First-principles data

Task: estimate the AM05 result for AlCuTe₂ (#160).
Answer: volume 27.8 Å3/atom

Q: What does PET-OMat-S (machine-learned potential) give for Ga₃InCo₂Y₄ (#8)?
A: The volume is 21.3 Å3/atom.

Q: What does DFT-PBEsol give for Sn₂NiPd₄Au (#38)?
A: The volume is 15.6 Å3/atom.

Task: estimate the PET-OMat-S (machine-learned potential) result for Ni₄Sc₈ZnLi₃ (#139).
Answer: volume 18.2 Å3/atom

Task: estimate the DFT-PBEsol result for ordered Sn₀.₅Si₆.₅Pb (#111).
Answer: volume 22.8 Å3/atom

Q: What does hybrid DFT (HSE06) give for Ga₃In₃AsP₅ (#6)?
A: The volume is 24.6 Å3/atom.

Task: estimate the DFT (r2SCAN) result for W₂TiHfSi₄ (#47).
Answer: volume 15.0 Å3/atom

Q: What does DFT-PBEsol give for Al₃B₃N₃SbP₂ (#157) (biaxial ε∥ = +1.5%, (0001) plane)?
A: The volume is 12.6 Å3/atom.

Task: estimate the DFT (r2SCAN) result for Mn2Co3NiAu2N (Fmm2) (-2.25% biaxial strain in the (001) plane).
Answer: volume 12.0 Å3/atom

Task: estimate the DFT (r2SCAN) result for InPd₂RuMg₃Ge₂ (#38).
Answer: volume 16.8 Å3/atom

Q: What does r2SCAN+D3(BJ) give for Sb2InSn (P4/mmm) (-3% biaxial strain in the (001) plane)?
A: The volume is 26.5 Å3/atom.

Task: estimate the DFT (LDA) result for Si₇C₅Ge₂ (#160) (at 4 GPa).
Answer: volume 12.4 Å3/atom

Q: What does HSE12s give for GaAlAu₂O₄ (#166)?
A: The volume is 11.4 Å3/atom.

Q: What does hybrid DFT (HSE06) give for ordered Si₀.₂Ge₀.₈ (#166) (biaxial ε∥ = +1%, (11-20) plane)?
A: The volume is 22.6 Å3/atom.

Experiment gives unstrained MgB4 (Pnma) a volume of 9.04 Å³/atom (diffraction).
Q: What does MS-PBEl give for MgB₄ (#62) (biaxial ε∥ = +1.2%, (001) plane)?
A: The volume is 9.1 Å3/atom.

Task: estimate the DFT (LDA) result for Y3Pt2Ni3 (P-62m).
Answer: volume 17.3 Å3/atom

Q: What does DFT (r2SCAN) give for Co₅USi₃ (#123) (remark: doubtful: it relaxed to a cell whose proportions differ from the given one's by over 8%)?
A: The volume is 13.0 Å3/atom.

Task: estimate the DFT (r2SCAN) result for MgPd5Sn (P4/mmm).
Answer: volume 16.9 Å3/atom

Q: What does vdW-DF2 give for Ga4BP5 (R3m)?
A: The volume is 20.3 Å3/atom.

Q: What does DFT-PBEsol give for WMoLa₂N₆ (#146)?
A: The volume is 12.7 Å3/atom.

Task: estimate the PET-OMat-S (machine-learned potential) result for In₂AgAuNi (#156) (uniaxial strain ε = -3% along [11-20]).
Answer: volume 19.5 Å3/atom

Task: estimate the LDA+SOC result for Ca₂KCsSb₂ (#99).
Answer: volume 38.0 Å3/atom

Task: estimate the r2SCAN+rVV10 result for Zn₄Hg₃CdTe₈ (#156).
Answer: volume 31.3 Å3/atom

Task: estimate the hybrid DFT (HSE06) result for Sc₄Te₃S₄ (#12).
Answer: volume 23.6 Å3/atom